| Compound | Space group | System | Theory | Remark | Result | observed |
|---|---|---|---|---|---|---|
| BNbS4 | I41/amd | - | DFT-PBEsol | doubtful | electron effective mass 0.82 mₑ | - |
| Bi2SeSCl2 | Pmc21 | - | DFT (LDA) | doubtful: it includes the strain energy of another functional's geometry | formation energy per atom -0.76 eV/atom | - |
| GaAlAs2 | Cm, monoclinic | (010) surface, d_slab = 6.0 Å | HSE06@PBE | - | CBM depth below vacuum 4.25 eV | - |
| Ti2Co3Ga | P63/mmc, hexagonal | - | SevenNet-0 (machine-learned potential) | - | bulk modulus 187 GPa | - |
| MnCl2 | C2/m, monoclinic | O_Cl, 1 out of 24 | DFT (LDA) | - | net spin magnetic moment per cell 1 Bohr magnetons; highest spin magnetic moment among all atomic sites 4.762 Bohr magnetons | - |
| PbSe | Cmcm | - | DFT (LDA) | - | formation energy per atom -0.47 eV/atom | PbSe (Fm-3m): formation enthalpy -99.997 kJ/mol |
| CeMg2Si2-type BaPd2As2 | - | - | rVV10 | - | computed bandgap 0.00 eV | band gap 0 eV (a metal, no gap) |
| Li2InAlSe4 | I-4 | - | DFT-PBEsol | - | lattice constant a 5.923 Å; unit cell dimension c 11.16 Å | - |
| half-Heusler ScNiSb | F-43m | neutral Sc interstitial, 24-atom cell, from the pure elements | PET-OMat-S (machine-learned potential) | - | formation enthalpy 2.19 eV | - |
| HfWO4 | Cmmm, orthorhombic | (010) surface, d_slab = 3.5 Å | DFT (LDA) | doubtful: it includes the strain energy of another functional's geometry | γ_surf 1.49 J/m² | - |
| PtCoO2 | R-3m | neutral Pt vacancy, 28-atom cell | DFT-PBE | - | electronic density of states near the Fermi level (within about 0.4 eV) 0.375 states/eV per atom; spin polarization ratio near the Fermi energy -11.25 %; highest spin magnetic moment among all atomic sites 0.070 Bohr magnetons | - |
| AlIn | P4/mmm, tetragonal | - | DFT-PBEsol | - | bulk modulus 55 GPa | - |
| Ti4NbReIr2 | R-3m, rhombohedral | Va_Ti (q = 0) (14-fold site), 32 atoms per supercell | DFT (LDA) | - | electronic density of states near the Fermi level (within about 0.4 eV) 0.600 states/eV per atom | - |
| In4Sb3As | P-43m | - | mBJ | - | computed bandgap 0.29 eV | - |
| Tl2SrPbI6 | C2/m | - | revPBE | doubtful: it includes the strain energy of another functional's geometry | ΔE_mix vs. Cmcm TlPbI3 and Cmcm TlSrI3 1.370 meV/atom | - |
| Ti2NbN3 | I4/mmm, tetragonal | (001) surface, d_slab = 19.2 Å | DFT (LDA) | - | E_vac − EF 3.59 eV | - |
| Hf4CN3 | Pm-3m, cubic | Ta_Hf (next to 2 C and 4 N), 1 out of 16 | SCAN | - | electronic density of states near the Fermi level (within about 0.4 eV) 0.270 states/eV per atom | - |
| ZnSe | - | (110) surface, d_slab = 15.9 Å | Stillinger-Weber (force field) | - | γ_surf 0.95 J/m² | surface energy 0.6 J/m² ((110) face, fracture energy, fracture experiments) |
| Ga3AlP3As | R3m, rhombohedral | - | DFT-PBEsol | - | computed widest band gap in the vicinity of the Fermi level 1.350 eV; computed energy separation between the highest filled and lowest empty states 1.350 eV | - |
| ZrTiN | Pmn21, orthorhombic | (100) surface, d_slab = 7.9 Å | RPBE | - | electronic density of states near the Fermi level (within about 0.2 eV) 0.845 states/eV per atom | - |
| ZrTiSi4 | F222, orthorhombic | Va_Zr (q = 0), 36 atoms per supercell | DFT-PBE | - | electronic density of states near the Fermi level (within about 0.4 eV) 0.428 states/eV per atom | - |
| CdMnCl4 | C2/m, monoclinic | 2D slab, 2-layer slab | rev-vdW-DF2 | - | average distance from each atom to its closest neighbor 2.559 Å; vertical distance between the top and bottom atoms 8.741 Å; average interlayer spacing 5.857 Å | - |
| SrLaGaO4 | I4mm, tetragonal | (100) surface, d_slab = 9.6 Å | LAK | - | CBM depth below vacuum 1.51 eV | - |
| Li4Al3GaO8 | C2 | - | MACE-MPA-0 (machine-learned potential) | - | atomic volume 11.1 A^3/atom | - |
| Rb2ClBr | P4/mmm, tetragonal | (110) surface, d_slab = 8.7 Å | PBE0@PBE | - | CBM depth below vacuum 0.98 eV | - |
| BeSiP2 | - | (11-20)-oriented slab, thickness ≈ 11 Å, indices referred to the ordered cell, As substituted for the outermost P | HSE03 | - | CBM depth below vacuum 4.85 eV | - |
| Bi2In2As3Br3 | Cm, monoclinic | - | PBE+D3(BJ) | - | lattice constant a 19.63 Å; lattice parameter b 4.187 Å; unit cell dimension c 7.042 Å; D_calc 6.386 g/cm3; average distance from each atom to its closest neighbor 2.748 Å; conventional unit cell angle β 91.97 degrees | - |
| CoAgAl2 | P4/mmm | (110) surface, 4.0 Å film | DFT-PBEsol | doubtful | spin polarization ratio near the Fermi energy -11.48 % | - |
| Pt4Pd | C2/m, monoclinic | - | DFT-PBE | doubtful | electronic density of states near the Fermi level (within about 0.4 eV) 1.572 states/eV per atom | - |
| beta-Si3N4 | P63/m, hexagonal | Va_N (q = 0) (site 1 of 2), 28-atom simulation cell, N-rich chemical potentials | vdW-DF | doubtful: it includes the strain energy of another functional's geometry | formation enthalpy 5.79 eV | - |
| BiGaTe3 | C2/m, monoclinic | - | TPSS | - | electronic density of states near the Fermi level (within about 0.4 eV) 0.474 states/eV per atom | - |
| CsGaS2-mC16 | C2/c, monoclinic | - | DFT-r2SCAN | doubtful | electron effective mass 0.33 mₑ | - |